Measurements on Mg0.5Zn0.5O (alloy) find a band gap of 4.5 eV (film, metastable solid solution). Within PBE, MgZnO2 (P-4m2) (+1.2% biaxial strain in the (100) plane) is found to have a calculated E_gap of 1.80 eV.
Within PBEsol, Al2BN3 (I-4m2) is found to have a crystal density of 3.343 g/cm3, an avg. NN distance r_NN of 1.764 Å, a unit-cell parameter a of 2.890 Å, a unit-cell parameter c of 12.70 Å and an average distance from the B site to its 4 nearest neighbors of 1.675 Å.
TaMoS2Se2 (P3m1) was studied in rev-vdW-DF2, where its N(E_F) equals 0.499 states/eV per atom.
niobium tetratelluride (P4/mcc) was studied in PBE, where its bulk elastic modulus equals 33 GPa.
N8Si3Ti3 (P-6) was studied in PET-OMat-S+D3(BJ) (machine-learned potential), where its bulk elastic modulus equals 177 GPa.
In experiments on unstrained MoP (P-6m2), the band gap is 0 eV (a metal, no gap). Within rev-vdW-DF2, MoP (P63/mmc) (+3% biaxial strain in the (0001) plane, other dimensions held) is found to have a calculated E_gap of 0.00 eV.
Within PBE, Ru3W2 (R-3m) is found to have a crystal density of 15.00 g/cm3, an avg. NN distance r_NN of 2.745 Å, a unit-cell parameter a of 2.767 Å, a unit-cell parameter c of 33.60 Å and an average distance from the W site to its 12 nearest neighbors of 2.761 Å.
CdMgSSe (P3m1) (+1% axial strain in the [1-100] direction) was studied in PBE, where its average electron effective mass equals 0.16 m0.
Within PBEsol, Li2O5Sn2 (Ccc2) is found to have a hole eff. mass (directional harmonic avg.) of 3.374 m0.
Al2In3N6Sc (P31m) was studied in PET-OMat-S (machine-learned potential), where its bulk elastic modulus equals 142 GPa.
Within SevenNet-0 (machine-learned potential), Hf2O6Th (P-31m) is found to have a Voigt–Reuss–Hill shear modulus of 63.23 GPa, an E_VRH of 168.2 GPa, a max. Γ phonon freq. (computed cell) of 651.2 1/cm, a ν_H of 0.330, a v_L (polycrystal) of 5.296 km/s and a shear sound speed (polycrystalline) of 2.669 km/s.
Experiment gives GaAl2N3 (alloy, P63mc) a band gap of 4.87 eV (film, optical transmittance and reflectance). Within PBE0@PBE, GaAl2N3 (P3m1) (+0.5% biaxial strain in the (0001) plane) is found to have a calculated E_gap of 4.94 eV.
Within LDA (VWN), CdMnSe2 (Pm) is found to have a magnetization M of 0.00 μ_B/atom.
Nb2WMoSe8 (Imm2) (+2% biaxial strain in the (010) plane) was studied in r2SCAN+rVV10 (remark: doubtful), where its density of states N(E) averaged over approximately E_F ± 0.4 eV equals 0.381 states/eV per atom.
Within PBE+U, Li3AgCr2F12 (P-3) is found to have a unit-cell parameter a of 5.120 Å and a unit-cell parameter c of 9.690 Å.
CuSe3 (P4/mmm) was studied in PBE, where its calculated E_gap equals 0.00 eV.
In experiments on LiF (Fm-3m), the highest zone-centre phonon is 305.2 cm⁻¹. wurtzite lithium fluoride was studied in PBEsol (remark: without LO-TO splitting), where its highest optical phonon frequency at Γ equals 532 1/cm.
Within HSE06@PBE, a freestanding sheet of zirconium disulfide is found to have an E_vac − E_VBM of 7.01 eV.
Within PBE, KPS3 (C2/m) is found to have a crystal density of 1.912 g/cm3, an avg. NN distance r_NN of 2.297 Å, a unit-cell parameter a of 11.01 Å, a unit-cell edge length b of 8.929 Å, a unit-cell parameter c of 6.928 Å and a β (conventional cell) of 122.0 degrees.
Within vdW-DF2, GeLi4O6Si (Cm) (-1.2% axial strain in the [001] direction) is found to have an atomic volume of 11.0 Å^3/atom.
AgAl2Cu (R3m) was studied in PET-OMat-S (machine-learned potential), where its atomic volume equals 15.5 Å^3/atom.
Within HSE06, CdO3Zn2 (P3m1) is found to have a calculated direct band gap of 1.400 eV.
Within SCAN, AsPd2 (Cmc21) is found to have a density of states N(E) averaged over approximately E_F ± 0.4 eV of 0.354 states/eV per atom.
Within LDA, B2NP (R3m) (+1% (0001) biaxial strain) is found to have an atomic volume of 8.7 Å^3/atom.
NaLaTi2O6 (P4/mmm) was studied in MACE-MPA-0 (machine-learned potential), where its min. optical phonon freq. at Γ (imag. as negative) equals -40.29 1/cm.
Li2NbO6Ta (C2) (+3% axial strain in the [001] direction) was studied in PBEsol, where its calculated direct band gap equals 4.001 eV.
F12Li2TiW (R-3m) (-3% (0001) biaxial strain) was studied in PBE+D3(BJ), where its atomic volume equals 15.2 Å^3/atom.
GaAl2PAs2 (Cm) was studied in PBEsol, where its calculated E_gap equals 1.31 eV.
Ge3PbSn4 (Pm) (+0.75% [010]/[001] shear strain) was studied in PBEsol, where its density of states N(E) averaged over approximately E_F ± 0.2 eV equals 0.111 states/eV per atom, its ΔE vs. the undeformed cell equals 0.090 meV per atom and its shear component of the stress tensor equals 0.124 GPa.
Experimentally, AuMn (distorted CsCl type, P4/mmm) has an ordered moment of 3.5 μB (for Mn). Within BLYP, AuMn (Pm-3m) (remark: not the ground state) is found to have a density of states N(E) averaged over approximately E_F ± 0.2 eV of 0.554 states/eV per atom, an avg. Fermi velocity v_F of 6.721 10⁵ m/s, a spin polarization near the Fermi level of -44.39 % and a highest spin moment of any atom of 4.111 Bohr magnetons.
Within PET-MAD-S 1.6 (machine-learned potential), In2AlPAs2 (Imm2) (remark: without LO-TO splitting) is found to have a highest optical phonon frequency at Γ of 377 1/cm.
Within r2SCAN, SnSiC2 (P3m1) is found to have a density of states N(E) averaged over approximately E_F ± 0.4 eV of 0.151 states/eV per atom.